Within PET-OMAD-S (machine-learned potential), LiNi2Sn (Fm-3m) is found to have a volume of 12.9 Å3/atom. As measured, it has a volume of 13.25 Å³/atom (diffraction).
Lu (lutecium) (P6_3/mmc) was studied in DFT (PBEsol), where its volume equals 27.5 Å3/atom. As measured, it has a volume of 29.69 Å³/atom (diffraction).
calcium gallium nitride (CaGaN) (P4/nmm) was studied in DFT (PBEsol), where its volume equals 15.5 Å3/atom. Experimentally, CaGaN (P4/nmm) has a volume of 16.05 Å³/atom (diffraction).
Within DFT (PBEsol), Heusler YPd2Pb (Fm-3m) is found to have a volume of 19.5 Å3/atom. As measured, it has a volume of 19.46 Å³/atom (diffraction).
Within DFT (PBEsol), fluorite-type strontium dichloride (Fm-3m) (1 GPa) is found to have a volume of 26.9 Å3/atom. Experimentally, SrCl2 (Fm-3m) at ambient pressure has a volume of 28.30 Å³/atom (diffraction).
Al2BP3 (I-4m2) (ε_[100] = +0.5%, uniaxial) was studied in DFT (PBEsol), where its volume equals 17.3 Å3/atom.
Within r2SCAN+D4, B2PSb (R3m) (+3% uniaxial strain along [0001]) is found to have a volume of 15.0 Å3/atom.
Within PET-MAD-S 1.6 (machine-learned potential), tetragonal PbTiO3 (P4mm) (at 12 GPa) is found to have a volume of 11.6 Å3/atom. In the lab, PbTiO3 (P4mm) at ambient pressure shows a volume of 12.68 Å³/atom (298 K, diffraction).
Within DFT (LDA), tetragonal zirconium oxide is found to have a volume of 10.8 Å3/atom. When it is measured, the volume is 11.16 Å³/atom (diffraction).
Within DFT (LDA), ZnO (zinc(II) oxide) (ε_biax = +1.2% in the (0001) plane) is found to have a volume of 11.6 Å3/atom. In the lab, unstrained ZnO (P63mc) shows a volume of 11.90 Å³/atom (298 K, diffraction).
Within DFT (r2SCAN), Ti2Li (I4/mmm) is found to have a volume of 18.5 Å3/atom.
3C-carborundum (F-43m) (ε_biax = +4.5% in the (110) plane) was studied in RPBE, where its volume equals 11.5 Å3/atom. When unstrained SiC (F-43m) is measured, the volume is 10.35 Å³/atom (diffraction).
rock-salt hafnium monocarbide (Fm-3m) was studied in WC, where its volume equals 12.3 Å3/atom.
Within DFT (r2SCAN), rock-salt PbSe (Fm-3m) is found to have a volume of 29.5 Å3/atom. Experiment gives it a volume of 28.71 Å³/atom (diffraction).
BeZnSeTe (P3m1) (-1.5% biaxial strain in the (0001) plane) was studied in DFT (PBEsol), where its volume equals 21.7 Å3/atom.
Within DFT (PBEsol), InBN2 (P-4m2) (ε_biax = +1% in the (110) plane) is found to have a volume of 10.0 Å3/atom.